We ran DFT-PBEsol on a nanosheet of VWS2Se2 and found that its energy of formation is -0.76 eV per atom.
When ZrSi4C5 [R3m, no. 160] is calculated with DFT (r2SCAN) (remark: doubtful: it includes the strain energy of another functional's geometry), the energy of formation is -0.20 eV per atom.
We ran DFT (r2SCAN) on BeY2As2Te [P-6m2] and found that its energy of formation is -1.08 eV per atom.
We ran PBE+U on Sr4CaMn5O15 [P2/m] and found that its energy of formation is -2.45 eV per atom.
We ran AM05 on ordered PtGe0.5Si0.5 [P4/mmm, no. 123] and found that its energy of formation is -0.32 eV per atom.
We ran DFT-PBE on CsCuI3 [C2221, no. 20] (remark: doubtful: it includes the strain energy of another functional's geometry) and found that its energy of formation is -0.79 eV per atom.
When zinc-blende HfC [F-43m] is calculated with DFT-PBE, the energy of formation is -0.37 eV per atom. Experiment gives HfC (B1, Fm-3m) a formation enthalpy of -230.3 kJ/mol (298 K).
We ran SevenNet-l3i5 (machine-learned potential) on Pb5Bi [R32, no. 155] and found that its energy of formation is 0.01 eV per atom.
We ran r²SCAN+rVV10 on TaN [P-62m] and found that its energy of formation is -1.44 eV per atom. Experimentally, TaN (phase not stated) has a formation enthalpy of -252 kJ/mol, or -1.31 eV/atom (298 K).
We ran PET-MAD-S 1.6 (machine-learned potential) on platinum silicide [Fm-3m, no. 225] and found that its energy of formation is -0.32 eV per atom. As measured, PtSi (Pnma) has a formation enthalpy of -120 kJ/mol, or -0.62 eV/atom (298.15 K).
We ran DFT-PBE on Pb6SeS2Te3 [P31m, no. 157] and found that its energy of formation is -0.36 eV per atom.
When ZrTa2N3 [I4/mmm, no. 139] is calculated with optB88-vdW (remark: doubtful: it includes the strain energy of another functional's geometry), the energy of formation is -1.34 eV per atom.
We ran PET-MAD-S 1.6 (machine-learned potential) on lithium tetrafluoroaluminate [P-43m, no. 215] and found that its energy of formation is -3.53 eV per atom.
We ran PET-MAD-S 1.6 (machine-learned potential) on Al2NP [P4/mmm, no. 123] and found that its energy of formation is -0.28 eV per atom.
When Sc2Zn2CP2 [P-6m2, no. 187] is calculated with DFT-PBE, the energy of formation is -0.53 eV per atom.
We ran PBE+U on Eu6Ag6As17 [I-43m, no. 217] and found that its energy of formation is -0.44 eV per atom.
When copper(II) sulfide [P42/mmc, no. 131] is calculated with SCAN (remark: doubtful: it includes the strain energy of another functional's geometry), the energy of formation is -0.22 eV per atom. Measurements on CuS (hexagonal, P63/mmc) find a formation enthalpy of -53 kJ/mol.
When silica [P6222, no. 180] is calculated with revPBE, the energy of formation is -2.68 eV per atom. Experiment gives SiO2 (alpha quartz, P3121) a formation enthalpy of -910.94 kJ/mol, or -3.1471 eV/atom.
We ran AM05 on AgHgS [Cmcm, no. 63] and found that its energy of formation is 0.05 eV per atom.
We ran DFT-PBE on CoNiSi4 [R-3m, no. 166] and found that its energy of formation is -0.38 eV per atom.
When Ti2VC2Si [P63mc, no. 186] is calculated with LAK (remark: doubtful: it includes the strain energy of another functional's geometry), the energy of formation is -0.75 eV per atom.
When zirconium monosilicide [Cmmm, no. 65] is calculated with MS2 (remark: doubtful: it includes the strain energy of another functional's geometry), the energy of formation is -0.51 eV per atom. As measured, ZrSi (FeB type, Pnma) has a formation enthalpy of -37 kcal/mol, or -0.802 eV/atom (298 K).
We ran PET-OMat-S (machine-learned potential) on ordered In0.5Sc0.5N [P3m1, no. 156] and found that its energy of formation is -0.83 eV per atom.
When W3NbS4Te4 [Pm, no. 6] is calculated with DFT (r2SCAN) (remark: doubtful: it includes the strain energy of another functional's geometry), the energy of formation is -0.52 eV per atom.
When ordered In0.5Al0.5P0.5Sb0.5 [Pmm2, no. 25] is calculated with PBE+D3(BJ) (remark: doubtful: it includes the strain energy of another functional's geometry), the energy of formation is -0.16 eV per atom.
We ran MACE-MPA-0 (machine-learned potential) on EuSrSeTe [R3m, no. 160] and found that its energy of formation is -1.89 eV per atom.
When ordered Si0.5Sn0.5 [P63/mmc, no. 194] is calculated with MACE-MPA-0 (machine-learned potential), the energy of formation is 0.40 eV per atom.
When TiMo3N4 [P2/m, no. 10] is calculated with MACE-MPA-0 (machine-learned potential), the energy of formation is -0.66 eV per atom.
We ran PBE+D3(BJ) on AsGaSe2Te [R3m, no. 160] and found that its energy of formation is -0.26 eV per atom.
We ran r²SCAN+D3(BJ) on CdSbS2Br [C2/m] (remark: doubtful: it includes the strain energy of another functional's geometry) and found that its energy of formation is -0.73 eV per atom.
We ran SevenNet-l3i5 (machine-learned potential) on TaReSe4 [P-6m2, no. 187] (remark: doubtful: it includes the strain energy of another functional's geometry) and found that its energy of formation is -0.42 eV per atom.
When ordered YSc0.5Al0.5N2 [Pmm2, no. 25] is calculated with DFT-PBE, the energy of formation is -1.43 eV per atom.